crystal, symmetry, case, method, remark, result, experiment
BiSb₃Se₂Te₄, -, free-standing 2D crystal, LAK, -, E_vac − E_CBM 4.11 eV, -
BiSbTe₃, R3m, "Zn_Sb defect, 1 in 7", PBE+D3(BJ), -, substitution energy 0.30 eV, -
CdSe2O5, C2/c, "(001) surface, 5.2 Å film", GGA-PBEsol, -, average nearest-neighbour interatomic distance 1.764 Å; z_max − z_min of the slab's atomic positions 4.510 Å; minimum interatomic distance 1.669 Å, -
Ca₃H₂I₄, I4/mmm, "(100) face, 13.4 Å film", GGA-PBEsol, -, specific surface energy 0.16 J m-2, -
ScAlN2, P4/mmm, -, GGA-PBE, -, atomic volume 10.2 A^3/atom, -
TaSiAs, P4/nmm, -, r2SCAN+rVV10, -, DOS within ~0.2 eV of EF 0.235 states/eV per atom, -
P (elemental phosphorus), -, "Sb_P defect in a sheet, 1 in 32", HSE06@PBE, doubtful, valence band maximum below the vacuum level 6.59 eV, -
chalcopyrite zinc tin diphosphide, -, "(110) face, 6.0 Å film", PBE0@PBE, -, E_vac − E_CBM 4.66 eV, "ZnSnP2 (chalcopyrite, I-42d): electron affinity = 4.25 eV"
antifluorite dimagnesium plumbide, -, "(110) face, 9.8 Å film", GGA-PBE, -, theoretical E_gap 0.00 eV, -
GeSi₂N₄, I4̄2d, "V_Ge[0] defect, 28-atom cell", GGA-PBE, -, total magnetization of the cell 4 Bohr magnetons; largest on-site spin moment 0.703 Bohr magnetons, -
hexagonal zinc monoselenide, -, -, PET-OMAD-S (machine-learned potential), -, atomic volume 22.4 A^3/atom, volume = 22.39 Å³/atom (diffraction)
RbNiCl3, P63/mmc, -, GGA-PBEsol, -, largest on-site spin moment 1.411 Bohr magnetons, "ordered moment = 1.2 μB (for Ni, neutron diffraction)"
WMoSe₃Te, P3m1, "Te_W[0] defect, 24-atom cell", PBE+D3(BJ), -, average outward breathing displacement of the defect's nearest neighbours 0.146 Å; largest displacement magnitude among host-lattice atoms 0.218 Å, -
HfTiSi, Cmcm, "(001) face, 10.7 Å film", r²SCAN, -, theoretical E_gap 0.00 eV, -
tungstenite (tungsten(IV) sulfide), P6₃/mmc, "V_W[0] defect, under +2.4% of biaxial strain in the (0001) plane, 24-atom cell", r2SCAN+D3(BJ), "doubtful: the moment doesn't fit the electron count, so bands are partly filled on this k-mesh", total magnetization of the cell 1.429 Bohr magnetons; largest on-site spin moment 0.114 Bohr magnetons, -
tetragonal BaFe2As2, I4/mmm, "(100) surface, 5.9 Å film", GGA-PBE, doubtful, electron work function 3.27 eV, "BaFe2As2 (122-type iron arsenide, I4/mmm): work function = 1.8 eV ((001) face, photoemission spectroscopy)"
NaTaO₃ (sodium metatantalate), R3c, "(112̄0) face, 5.5 Å film", r²SCAN, -, specific surface energy 1.05 J m-2, -
MgCd₂Zn₃O₆, P31m, -, SevenNet-0 (machine-learned potential), -, E_f -1.50 eV/atom, -
gamma-titanium monoaluminide, -, "(110) face, 4.0 Å film", GGA-PBE, -, DOS within ~0.2 eV of EF 2.165 states/eV per atom, -
Pb₅S₄Te, I4/m, "(110) face, 13.4 Å film", GGA-PBEsol, -, E_vac − E_CBM 3.54 eV, -
In₂GaAl₂P₅, R3m, "(112̄0) face, 8.0 Å film", revPBE+D3(BJ), -, E_vac − E_CBM 4.06 eV, -
CoFe, Cmmm, "(100) face, 9.7 Å film", LDA (VWN), -, DOS within ~0.2 eV of EF 1.206 states/eV per atom; electron spin polarization in an energy window around EF -55.90 %; largest on-site spin moment 2.832 Bohr magnetons, -
HfSSe, P21/m, -, PET-OMat-S+D3(BJ) (machine-learned potential), -, E_f -1.52 eV/atom, -
HfGeN₂O, Cc, "(010) face, 9.3 Å film", GGA-PBE, -, average nearest-neighbour interatomic distance 1.825 Å; z_max − z_min of the slab's atomic positions 8.874 Å; minimum interatomic distance 1.759 Å, -